First-principles data

BaSrOI2 [Ima2]
functional: DFT (PBE)
conduction-band effective mass: 0.56 m0

Ru2Pt [#71], (010) face, film thickness 3.8 Å
functional: BLYP
DOS within ~0.2 eV of E_F: 1.818 states/eV per atom

CdI2-type MgCl2, 2D slab, 2-layer slab
functional: DFT (r2SCAN)
VBM depth below vacuum: 8.54 eV

LiAgCl2 [#141]
functional: DFT (LDA)
unit cell dimension a: 5.209 angstrom
lattice constant c: 10.46 angstrom

Ge3Si3N8 [#146], Hf at the Si position, 1/6 substitution
functional: HSE06@PBE
calculated widest band gap in the vicinity of the Fermi level: 3.769 eV
calculated energy gap between occupied and unoccupied states: 3.769 eV

In2Ga3AlN6 [#156], Zn at the In position (site 2 of 2), 1/8 substitution
functional: r²SCAN+rVV10
remark: doubtful
total magnetic moment per cell: 0.247 μ_B
maximum spin magnetic moment on a single atom: 0.030 μ_B

rock salt ZnO [#225], neutral vacancy on the Zn sublattice, simulation box of 32 atoms
functional: DFT (PBEsol)
remark: doubtful: the moment doesn't fit the electron count, so bands are partly filled on this k-mesh
total magnetic moment per cell: 0.949 μ_B
maximum spin magnetic moment on a single atom: 0.050 μ_B

Cd3S2Se [P3m1]
functional: DFT (PBEsol)
calculated electronic band gap: 0.57 eV

bcc Ta, substitutional Zr dopant, 1/32 substitution
functional: DFT (PBE)
DOS within ~0.4 eV of E_F: 1.319 states/eV per atom

Hg2SeTe [#160], (11-20) face, film thickness 11.2 Å
functional: DFT (PBEsol)
VBM depth below vacuum: 5.02 eV

InGaSeTe [#160]
functional: PBE+D3(BJ)
mean atomic volume: 29.6 A^3/atom

YAlO3 [#167], (11-20) face, film thickness 5.3 Å
functional: DFT (PBEsol)
remark: doubtful: the cells may differ in a second way, such as a distortion that only some of them made, so their differences needn't come from the stated change
VBM depth below vacuum: 6.20 eV

InGaS2, neutral vacancy on the In sublattice in a sheet, simulation box of 36 atoms
functional: DFT (PBEsol)
total magnetic moment per cell: 1 μ_B
maximum spin magnetic moment on a single atom: 0.201 μ_B

Sc3InN4 [#65], neutral interstitial N, simulation box of 32 atoms
functional: DFT (PBEsol)
calculated energy gap between occupied and unoccupied states: 0.000 eV

In4Sb3As [#215]
functional: DFT (PBE)
bulk modulus: 39 GPa

graphite (C) [#194], 2D slab, 2-layer slab
functional: DFT (LDA)
vacuum work function: 4.58 eV
lab value: C (graphene monolayer, P63/mmc): work function 4.4 eV (monolayer, UPS)

α-Co [#194], (0001) face, film thickness 11.9 Å
functional: DFT (LDA)
remark: doubtful: it includes the strain energy of another functional's geometry
γ_surf: 3.46 J m⁻²
lab value: Co (β (HCP), P63/mmc): mean surface energy 2.1 J/m²

GeSi3 [P1], neutral H interstitial, 24-atom cell, Si-rich
functional: PET-OMAD-S (machine-learned potential)
formation energy E_f: 1.27 eV

Ti2NbWCo8 [Pmm2], neutral Ti vacancy (next to 12 Co, 2 Ti and 2 W), 24-atom cell
functional: DFT (PBEsol)
remark: doubtful
total magnetic moment per cell: 0.007 μ_B

MgZn4S5 [#160], (11-20) face, film thickness 7.8 Å
functional: r²SCAN+rVV10
VBM depth below vacuum: 6.41 eV

CoCuSi4 [#166], Ag at the Cu position, 1/4 substitution
functional: PBE+rVV10L
DOS within ~0.4 eV of E_F: 0.294 states/eV per atom

VSe2 [#164], 2D slab, layer count 1
functional: vdW-DF
remark: doubtful: it includes the strain energy of another functional's geometry
formation enthalpy: -0.57 eV atom⁻¹

ReMoO6 [P4mm], F substituting for O (next to 2 Re), 8.33% F
functional: DFT (PBEsol)
unit cell dimension a: 5.335 angstrom
lattice constant c: 3.835 angstrom
mean distance between the dopant and its 2 nearest neighbours: 2.014 angstrom
relative change in volume per atom: 1.080 %

4Hb-TaSe2 [P63/mmc]
functional: rev-vdW-DF2
formation enthalpy: -0.81 eV atom⁻¹